formula	symmetry	experimental value	theory	calculated band gap [eV]
orthorhombic Ca$_{2}$Pd$_{4}$Ga$_{5}$	Fmmm, No. 69	-	DFT (r2SCAN)	0.0
KMo5O13	P21	-	hybrid DFT (HSE06)	0.6
OsOCl2	Immm	-	hybrid DFT (HSE06)	1.8
monoclinic Mg$_{5}$Si$_{2}$O$_{8}$F$_{2}$	P2$_{1}$/c, No. 14	-	GW (G0W0@r2SCAN)	8.9
rhombohedral barium cerium oxide	-	BaCeO3 (Pnma): band gap 4.1 eV (optical absorption)	hybrid DFT (HSE06)	4.1
orthorhombic NpCo$_{2}$GeC	Cmcm, No. 63	-	DFT (r2SCAN)	0.0
tetragonal Ni$_{5}$SiS$_{2}$	I4/mmm, No. 139	-	hybrid DFT (HSE06)	0.0
Fe5(PO4)4	P-1	-	hybrid DFT (HSE06)	1.6
trigonal AcZnI	P-3m1, No. 164	-	hybrid DFT (HSE06)	0.1
orthorhombic C₄H₆AgN₃	#33	-	hybrid DFT (HSE06)	4.9
orthorhombic Sr$_{2}$Ni$_{3}$Sn$_{2}$	Pmma, No. 51	-	DFT (r2SCAN)	0.0
monoclinic Na$_{3}$PdIn$_{2}$O$_{6}$	C2/m, No. 12	-	hybrid DFT (HSE06)	2.0
LaAgCdAs2	P3m1	-	hybrid DFT (HSE06)	1.0
RbTl2BiF6	P21/c	-	DFT (r2SCAN)	4.4
CoTi2S4	Fd-3m	-	hybrid DFT (HSE06)	0.8
Sr3Cu2Al2	Pbcm	-	DFT (r2SCAN)	0.0
triclinic vanadium disulfate (V(SO$_{4}$)$_{2}$)	P1, No. 1	-	hybrid DFT (HSE06)	2.4
FeTa2Se6	C2/m	-	hybrid DFT (HSE06)	0.0
monoclinic Ca$_{2}$LaInSe$_{4}$	P2/m, No. 10	-	r2SCAN+rVV10	0.0
triclinic VSbF$_{10}$	P-1, No. 2	-	hybrid DFT (HSE06)	4.6
alpha-calcium chromite	-	-	hybrid DFT (HSE06)	4.7
trigonal RbMnPuO$_{6}$	P312, No. 149	-	hybrid DFT (HSE06)	2.6
monoclinic Cs$_{2}$CaCrI$_{6}$	C2/m, No. 12	-	hybrid DFT (HSE06)	2.4
rhombohedral Mg$_{2}$InIrO$_{6}$	R3, No. 146	-	hybrid DFT (HSE06)	1.5
orthorhombic Sr$_{4}$BiS$_{2}$	Cmcm, No. 63	-	r2SCAN+rVV10	0.4
monoclinic TiSn$_{2}$V$_{2}$S$_{6}$	C2/m, No. 12	-	hybrid DFT (HSE06)	0.0
orthorhombic Ca$_{2}$CuRhN$_{2}$	Pmmm, No. 47	-	hybrid DFT (HSE06)	0.0
podlesnoite (BaCa$_{2}$(CO$_{3}$)$_{2}$F$_{2}$)	-	-	hybrid DFT (HSE06)	6.8
tetragonal Ca$_{4}$La$_{2}$Sb$_{3}$O$_{2}$	I4/mmm, No. 139	-	r2SCAN+rVV10	0.0
rhombohedral Rb$_{3}$NaCe$_{3}$Se$_{8}$	R-3m, No. 166	-	hybrid DFT (HSE06)	1.6
tetragonal CaEu₂AsBr₃	#123	-	r2SCAN+rVV10	0.0
rhombohedral Ca$_{4}$NiO$_{6}$	R-3c, No. 167	-	GW (G0W0@r2SCAN)	3.2